Computed values

## rhombohedral In1 Zn3 (No. 166)
DFT (PBEsol) results
computed E_gap: 0.00 eV

## orthorhombic Cd2 S3 Zn1 (No. 36)
r2SCAN meta-GGA results
remark: without LO-TO splitting
highest-frequency Γ mode without LO–TO splitting: 320 cm⁻¹

## InSbCl6 (P312)
PET-MAD-S 1.6+D3(BJ) (machine-learned potential) results
polycrystalline shear modulus in the Voigt-Reuss-Hill approximation: 5.09 GPa
modulus of elasticity (Hill average): 13.40 GPa
C11: 30.96 GPa
C12: 15.72 GPa
C13: 1.78 GPa
C33: 17.93 GPa

## monoclinic CaO2 (calcium peroxide) (No. 15), +1% uniaxial deformation along [010]
WC results
E_strain: 0.471 meV atom⁻¹
uniaxial stress (tension positive): 1.290 GPa

## tetragonal Be1 Cd1 Mg1 Se4 Zn1 (No. 82)
HSE06 hybrid DFT results
ΔEf: -0.97 eV atom⁻¹

## tetragonal Ag1 Au1 Zr1 (No. 107), using the TiAgAu cell parameters
DFT (PBEsol) results
remark: without LO-TO splitting
highest-frequency Γ mode without LO–TO splitting: 242 cm⁻¹

## cubic Ag2 B1 Pt6 (No. 225)
PET-MAD-S 1.6 (machine-learned potential) results
ΔEf: -0.15 eV atom⁻¹

## tetragonal ordered Ba0.5Sr0.5Te (No. 123), at p = 1 GPa
DFT (PBEsol) results
average volume per atom: 38.1 Å³ per atom

## NbRuSb half-Heusler, -3.6% isotropic strain within the (001) plane
PBEsol+DMFT results
largest long-lived d-shell local moment in the paramagnetic state: 0.000 μ_B
highest instantaneous on-site magnetic moment of the d electrons: 1.697 μ_B

## monoclinic ordered LaP0.25As0.25Sb0.5 (No. 10), -0.5% uniaxial deformation along [001]
DFT (PBEsol) results
mean density of states in a window of roughly ±0.2 eV centred on EF: 0.147 states/eV per atom
E_strain: 0.158 meV atom⁻¹
uniaxial stress (tension positive): -0.368 GPa

## cubic Ca1 F6 Na1 Rb2 (No. 225)
HISS results
remark: doubtful: a missing or small moment may come from starting with too little spin, or none
mean density of states in a window of roughly ±0.2 eV centred on EF: 1.397 states/eV per atom

## orthorhombic Hf2 N2 Te1 (No. 71)
DFT (PBEsol) results
average volume per atom: 18.7 Å³ per atom

## MnCo2Sn (Fm-3m), +1.5% biaxial strain in the (001) plane
PBEsol+SOC results
mean density of states in a window of roughly ±0.2 eV centred on EF: 0.350 states/eV per atom
maximum site-projected spin moment: 3.186 μ_B
maximum on-site orbital magnetic moment (absolute value): 0.036 μ_B
experiment: unstrained MnCo2Sn (L2_1, Fm-3m): ordered moment 3.6 μB (for Mn)

## orthorhombic Mo1 Nb3 (No. 71)
HSE03 results
minimum optical phonon frequency ω_min at the Γ point (imaginary modes negative): 169.7 cm⁻¹

## monoclinic Al1 As3 B3 Sb1 (No. 8)
PET-OMat-S (machine-learned potential) results
vL (polycrystal): 6.181 km/s
transverse sound velocity vt of the polycrystalline aggregate: 3.743 km/s
elastic Debye temperature θD: 474.2 K

## MgZr3 (P-6m2)
DFT-LDA results
computed E_gap: 0.00 eV

## rhombohedral ordered GaP0.25As0.25Sb0.5 (No. 160), at p = 6 GPa
r2SCAN meta-GGA results
average volume per atom: 23.2 Å³ per atom

## rock-salt potassium fluoride, -0.8% isotropic strain within the (111) plane
HSE06 hybrid DFT results
computed E_gap: 8.13 eV
experiment: unstrained KF (rock salt, Fm-3m): band gap 10.8 eV (mostly low-temperature values)

## orthorhombic Ag1 In2 Ir1 (No. 47)
PET-MAD-S 1.6 (machine-learned potential) results
remark: doubtful: it relaxed to a cell whose proportions differ from the given one's by over 8%
polycrystalline shear modulus in the Voigt-Reuss-Hill approximation: 22.59 GPa
modulus of elasticity (Hill average): 62.98 GPa
isotropic Poisson ratio (VRH): 0.394
vL (polycrystal): 3.271 km/s
transverse sound velocity vt of the polycrystalline aggregate: 1.369 km/s
elastic Debye temperature θD: 175.1 K

## hexagonal Hg1 Sn1 Sr1 (No. 186), -1% uniaxial deformation along [0001]
r2SCAN meta-GGA results
lattice constant a: 4.940 Å
c-axis length: 8.274 Å
mass per unit volume: 7.728 g/cm3
mean nearest-neighbour distance: 3.056 Å
minimum first-shell distance around Sr: 3.308 Å
largest Sr–ligand distance in the first coordination shell: 4.137 Å

## rhombohedral ordered Cd0.8Zn0.2Se0.4Te0.6 (No. 160)
HSE03 results
computed minimum vertical band gap: 0.786 eV

## orthorhombic Ca1 Se3 Sn2 (No. 71), strained +1.5% in shear between [001] and [010]
r2SCAN meta-GGA results
remark: doubtful: the cell may not be fully relaxed
E_strain: 0.349 meV atom⁻¹
tangential stress: 0.283 GPa

## Hf3SnSe8 (P2)
HSE06 hybrid DFT results
remark: doubtful
computed E_gap: 0.32 eV

## tetragonal InO (indium monoxide) (No. 139), +2% isotropic strain within the (001) plane
HSE06 hybrid DFT results
computed E_gap: 1.30 eV

## tetragonal Cu1 N1 Sc1 Y2 (No. 123)
vdW-DF2 results
average volume per atom: 20.9 Å³ per atom

## Cd4S3Te (Pm)
Stillinger-Weber (force field) results
average volume per atom: 26.9 Å³ per atom

## trigonal ordered ZnS0.25Se0.25Te0.5 (No. 156)
MACE-MPA-0 (machine-learned potential) results
average volume per atom: 25.9 Å³ per atom

## TaVB4 (P6/mmm)
rVV10 results
average volume per atom: 8.6 Å³ per atom

## tetragonal ZrSi2 (zirconium disilicide) (No. 139)
mBEEF results
average volume per atom: 16.1 Å³ per atom
experiment: ZrSi2 (Cmcm): volume 16.71 Å³/atom (diffraction)

## tetragonal Ba2 Cr1 Nb1 O5 S1 (No. 107)
DFT (PBEsol) results
remark: not the ground state
minimum optical phonon frequency ω_min at the Γ point (imaginary modes negative): 42.52 cm⁻¹

## chalcopyrite copper aluminum disulfide (No. 122), at p = 2 GPa
GLLB-SC results
computed minimum vertical band gap: 3.794 eV
experiment: CuAlS2 (chalcopyrite, I-42d) at ambient pressure: band gap 3.5 eV (298 K)

## rhombohedral Al5 W1 (No. 155)
HSE06 hybrid DFT results
average volume per atom: 15.2 Å³ per atom